DFT results

crystal & space group & functional & remark & result & measured \\
\hline
cubic Ti$_3$AlN(100) on a hexagonal C(0001) substrate & - & r2SCAN+rVV10 & - & separation work 0.800 J/m^2; minimum atom–atom distance between film and substrate 2.35 Å; work function difference (Ti$_3$AlN minus C) -0.276 eV & - \\
cubic Li(110) on a trigonal ZrTe$_2$(0001) substrate, coincidence cell 2 & - & r2SCAN+rVV10 & - & separation work 1.27 J/m^2; minimum atom–atom distance between film and substrate 2.66 Å; work function difference (Li minus ZrTe$_2$) -1.74 eV & - \\
cubic La$_2$Hf$_2$O$_7$(110)/orthorhombic GeSe(001) junction & - & r2SCAN+rVV10 with HSE06 band edges & - & valence-band edge of La$_2$Hf$_2$O$_7$ above that of GeSe -3.41 eV; conduction-band edge of La$_2$Hf$_2$O$_7$ above that of GeSe 1.16 eV & - \\
hexagonal Zr(10$\bar{1}$0) on a cubic In$_2$O$_3$(100) substrate & - & r2SCAN+rVV10 & - & minimum atom–atom distance between film and substrate 1.97 Å & - \\
2D heterostructure SrFI/GeH & - & r2SCAN+rVV10 & - & E$_b$ 6.74 meV/Å^2; interlayer distance 2.89 Å; interlayer dipole step -0.0354 eV & - \\
rock-salt tantalum carbide & Fm$\bar{3}$m & r2SCAN+rVV10 & - & modulus of rigidity (G) 236 GPa; elastic modulus (E) 576 GPa & shear modulus 216 GPa (room-temperature experiment of Brown et al. 1966), Young's modulus 560 GPa \\
F-43m TiPtGe(100) on F-43m InP(100), fit 2 & - & r2SCAN+rVV10 & - & minimum atom–atom distance between film and substrate 2.47 Å; dipole potential step across the interface -1.75 eV & - \\
cubic C(111)/trigonal Sm$_2$O$_2$S(0001) junction & - & r2SCAN+rVV10 with HSE06 band edges & 4f levels left out & valence-band edge of C above that of Sm$_2$O$_2$S 2.26 eV; conduction-band edge of C above that of Sm$_2$O$_2$S 3.63 eV & - \\
cubic Pt(111) on a tetragonal LaOF(101) substrate & - & r2SCAN+rVV10 & this method failed a lab check: work of separation & separation work 1.22 J/m^2 & - \\
tetragonal ZrO$_2$(101)/GaSe(0001) [P6$_3$/mmc] junction & - & r2SCAN+rVV10 with HSE06 band edges & - & valence-band edge of ZrO$_2$ above that of GaSe -1.91 eV; conduction-band edge of ZrO$_2$ above that of GaSe 1.99 eV & - \\
orthorhombic Ba$_2$ZnBi$_2$(010)/rhombohedral MgPdF$_6$(01$\bar{1}$2) junction & - & r2SCAN+rVV10 with HSE06 band edges & - & valence-band edge of Ba$_2$ZnBi$_2$ above that of MgPdF$_6$ 4.00 eV; conduction-band edge of Ba$_2$ZnBi$_2$ above that of MgPdF$_6$ -0.204 eV & - \\
tetragonal CuAlTe$_2$(110) on a cubic ZnTe(110) substrate & - & r2SCAN+rVV10 & - & separation work 0.934 J/m^2; minimum atom–atom distance between film and substrate 2.55 Å; dipole potential step across the interface 0.149 eV & - \\
Ag(001) coating on In$_2$O$_3$(11$\bar{2}$0) (corundum type) & - & r2SCAN+rVV10 with HSE06 band edges & - & n-type barrier height -0.429 eV & Ag on In2O3: Schottky barrier for electrons 0.22 eV (single crystal, melt-grown, cleaved in ultrahigh vacuum) \\
2D heterostructure Bi$_2$Te$_3$/HfNBr & - & r2SCAN+rVV10 & - & E$_b$ 13.2 meV/Å^2; interlayer distance 3.58 Å; interlayer dipole step 0.0938 eV & - \\
Pm-3n Mo3Ge(110) on Pnma ScAlO3(100) & - & r2SCAN+rVV10 & - & minimum atom–atom distance between film and substrate 2.00 Å; dipole potential step across the interface 0.281 eV & - \\
NiAl(110) coating on ZrO$_2$(110) (polar orthorhombic hafnia type) & - & r2SCAN+rVV10 with HSE06 band edges & - & n-type barrier height 1.73 eV & - \\
Ta on top of In$_2$AsP(110) & - & r2SCAN with HSE06 band edges & this method failed a lab check: a barrier's change between two contacts on one III–V crystal; this method failed a lab check: a barrier's change between two nitrides or other such compounds on Si or Ge & n-type barrier height 0.133 eV; p-type barrier height 0.618 eV & - \\
orthorhombic Pd$_3$Te$_2$(010)/tetragonal BaTiO$_3$(100) interface & - & r2SCAN+rVV10 with HSE06 band edges & this method failed a lab check: a barrier's change between two metals on one substrate & n-type barrier height 0.702 eV; p-type barrier height 2.58 eV & - \\
In(101) coating on rock salt-type TiN(001) & - & r2SCAN+rVV10 & - & ideal work of separation (W$_{sep}$) 1.04 J/m^2; W$_{adh}$ (upper limit 2 × metal surface energy) 1.03 J/m^2; equilibrium wetting angle θ$_{eq}$ 0 deg; interfacial distance 2.95 Å & - \\
orthorhombic AlGaN$_2$(100) [wurtzite (11-20)] on a cubic BN(110) substrate & - & r2SCAN+rVV10 & - & separation work 1.27 J/m^2; minimum atom–atom distance between film and substrate 1.45 Å; dipole potential step across the interface -0.988 eV & - \\
Al0.1875Ga0.8125N/Al0.4375Ga0.5625N on Al0.1875Ga0.8125N(10−10) & - & HSE06+SOC & this method failed a lab check: barrier for holes & valence-band edge of Al$_{0.1875}$Ga$_{0.8125}$N above that of Al$_{0.4375}$Ga$_{0.5625}$N 0.170 eV & - \\
Ti4Ta2C5 & C2/m & r2SCAN meta-GGA & - & net magnetic moment μ 0.00 μB/atom & - \\
I41/a CaMoO4(112) on P-421m AgYTe2(100), fit 2 & - & r2SCAN+rVV10 & - & separation work 0.729 J/m^2; minimum atom–atom distance between film and substrate 2.23 Å; dipole potential step across the interface -1.16 eV & - \\
hexagonal Co(10$\bar{1}$1)/trigonal MgBe$_2$N$_2$(10$\bar{1}$1) interface & - & r2SCAN+rVV10 with HSE06 band edges & this method failed a lab check: a barrier's change between two metals on one substrate & n-type barrier height 3.47 eV; p-type barrier height 1.96 eV & - \\